First-principles data

According to RPBE on rescaled r²SCAN geometries, a freestanding [001]-oriented nanowire, 0.79 nm in diameter, of titanium disilicide in Fddd (axes chosen so that a < b < c, 30-atom Ti₁₀Si₂₀ repeat unit) (remark: partly reconstructed from the ideal cut) has a calculated band gap energy Eg of 0.11 eV. In experiments on undoped TiSi2 (Fddd), the band gap is 0 eV (a metal, no gap).

At the r²SCAN level, a Si dangling bond bonded to three C atoms near the interface between nitrided SiO₂ and the polar faces of 4H-SiC (0.7 Å into the 4H-SiC from interface 1, the Si face, (0001), of 4H-SiC against nitrided SiO2, total charge 0, reaction: Si-H + H2O → Si-OH + H2) (remark: one path at one site in one model; not checked against measurements) shows an ETS − EIS of 1.38 eV, an ETS − EFS of 2.64 eV and a reaction energy of -1.26 eV.

At the HSE level, an O vacancy with added 2 H near the interface of amorphous Al2O3 on amorphous InGaZnO4 (2.4 Å into the amorphous InGaZnO4 from interface 1) (remark: one site in one model; a nearby site is lower; a lower state of another sort isn't counted; a lower structure may be missing; the passivant doesn't stay bonded at the defect; includes a wider rearrangement of the stack; not checked against measurements) shows a passivation reaction energy at the midgap Fermi level of amorphous InGaZnO₄, chemical potential set by H₂ molecules (negative if exothermic) of -3.54 eV.

According to r²SCAN+rVV10, a freestanding anatase (I41/amd) TiO₂ (101) slab with 4 cation layers ((2×1) surface cell, 2 extra O in peroxide form per face per 39 Å²) (remark: not checked against measurements; the k-mesh can miss a band edge) has a two-surface average ionization energy (IE) of 7.33 eV, an Eea averaged over the two sides of 4.81 eV and a calculated band gap (counting any surface states) of 2.5 eV.

At the r²SCAN+rVV10 on rescaled r²SCAN geometries level, interstitial H (Hᵢ) in titanium diboride in P6/mmm (ground-state configuration, H adjacent to 1 B and 3 Ti, H₂ gas as the H reservoir) (remark: not checked against measurements) shows a dissolution energy neglecting zero-point vibrations of 1.50 eV and a ZPE-corrected solution energy (ZPE from r2SCAN) of 1.61 eV.

At the r²SCAN+rVV10 level, a cluster of 3 Co atoms on the bare NiAl(110) surface (lowest-energy 3D or upright configuration) shows a closest Co···Co contact within the cluster of 2.28 Å, a nearest-neighbour distance to surface Ni of 2.37 Å, a net Bader charge of the cluster of -0.58 e, a μ_spin(cluster), Hirshfeld of 6.3 Bohr magnetons and an energy to detach the cluster from the support with its shape held frozen (positive if bound) of 5.47 eV.

According to rev-vdW-DF2//r²SCAN+rVV10, the reaction Al* + H(Me2amd)(g) → Al(Me2amd)* + H* (on O) (Me2amd = N,N'-dimethylacetamidinate) at a top Al atom (originally bonded to 3 O) on clean a-Al₂O₃ (1.11 nm² surface cell) (remark: not checked against measurements; one patch of a glass that a learned potential made) has an energy of reaction for ligand uptake of -2.77 eV.

According to harmonic transition-state theory on rev-vdW-DF2, the reaction cyclo[C(C(C)(CH2))CH(O)CC(C)CHCH]* → CH2C(C)CCHCHC(C)CCHO* on Ru(0001) (remark: this method missed its lab check on barriers) has a base-10 logarithm of the forward reaction rate constant in s⁻¹ at 200 °C of 9.3, a base-10 logarithm of the forward reaction rate constant in s⁻¹ at 300 °C of 10.1, a base-10 logarithm of the forward reaction rate constant in s⁻¹ at 400 °C of 10.6 and a log10 kr (s⁻¹) for the reverse reaction at 300 °C of 3.9.